Calculated properties

formula  space group  system  method  remark  result  lab value
ZrSiS  P4/nmm  -1% biaxial strain in the (110) plane  PET-OMat-S+D3(BJ) (machine-learned potential)  -  lowest optical phonon at the zone centre (negative if imaginary) 139.3 cm⁻¹  -
Fe9Al2Pt  No. 164  -  r2SCAN  -  elastic constant C44 15.25 GPa; largest spin moment on one atom 2.885 μB  -
WPt7  No. 139  -  vdW-DF3-opt1  -  density of states within about 0.2 eV of the Fermi level 1.049 states/eV per atom  -
Cs2LiMnH6  No. 164  -  MS-B86bl  -  net magnetic moment 0.20 μB/atom  -
Pt2Se3  Cmcm  -  HSE06  -  density of states within about 0.2 eV of the Fermi level 0.175 states/eV per atom  -
WCo3  No. 187  -  PBEsol  -  volume 12.0 Å³/atom  WCo3 (P63/mmc): volume = 11.69 Å³/atom (diffraction)
Sc4PtNi2Ga  No. 166  -  HSEsol  -  volume 16.6 Å³/atom  -
LaAuTe2  No. 7  -  r2SCAN  doubtful: two programs disagree under PBEsol  lattice constant b 9.783 Å  -
MnWP2  P63/mmc  -  PBEsol  -  volume 13.2 Å³/atom  -
Cu2Ge2SSe3  No. 65  -  PET-OMat-S (machine-learned potential)  without LO-TO splitting  highest zone-center phonon frequency 224 cm-1  -
GeTeF6  No. 148  at 10 GPa  HSE06  -  mean electron effective mass 0.88 m_e  -
AuZrPO5  No. 15  -  r2SCAN  -  density 5.970 g/cm³; mean distance to the nearest neighbour 1.730 Å; lattice constant a 7.532 Å; lattice constant b 8.460 Å; lattice constant c 7.818 Å; β of the conventional cell 116.9 °  -
LuAgO2  P63/mmc  -  PBEsol  -  density 8.482 g/cm³; mean distance to the nearest neighbour 2.086 Å; lattice constant a 3.398 Å; lattice constant c 12.33 Å; mean distance from the Ag site to its 2 nearest neighbours 2.041 Å  -
La3Cu3Sb4  No. 220  -  r2SCAN  -  calculated band gap 0.41 eV  -
Ni5Cu  No. 187  -1.5% equibiaxial strain in (0001)  HSE06  -  calculated band gap 0.00 eV  -
C2N2Te3  Pnma  -  MS-PBEl  doubtful  hole mass (harmonic mean over directions) 0.859 m_e  -
Ge3Pb6C  R3m  -  PBEsol  -  density of states within about 0.2 eV of the Fermi level 0.249 states/eV per atom  -
Ba3Al2In4  No. 12  with the lattice vectors of Sr3Al2In4  PBEsol  -  density of states within about 0.2 eV of the Fermi level 0.498 states/eV per atom  -
C18H18Cl2N2O2  No. 2  -1% equibiaxial strain in (010)  rVV10  -  volume 9.6 Å³/atom  unstrained C18H18Cl2N2O2 (P-1): volume = 10.47 Å³/atom (295 K, diffraction)
Sc2VAsO8  No. 38  +2.25% (001) biaxial strain, out-of-plane dimension fixed  GW (G₀W₀@PBEsol)  -  onset of strong absorption (10 per μm) 6.036 eV; reflectance at 589 nm 9.318 %; refractive index at 589 nm 1.879; extinction coefficient at 589 nm 0.000; refractive index at 193 nm 2.610; extinction coefficient at 193 nm 0.566  -
AgTlTe2  No. 122  -  PBEsol  -  formation energy -0.06 eV/atom  AgTlTe2 (phase not stated): formation enthalpy = -62.1 kJ/mol (298 K, EMF)
Ba6Mo2N6O  No. 148  -  r2SCAN  -  mean electron effective mass 1.40 m_e  -
In5Br4I  No. 12  -  r2SCAN  -  volume 37.3 Å³/atom  -
Ni5Mn3  No. 139  -  MACE-MPA-0 (machine-learned potential)  -  lowest optical phonon at the zone centre (negative if imaginary) 81.49 cm⁻¹  -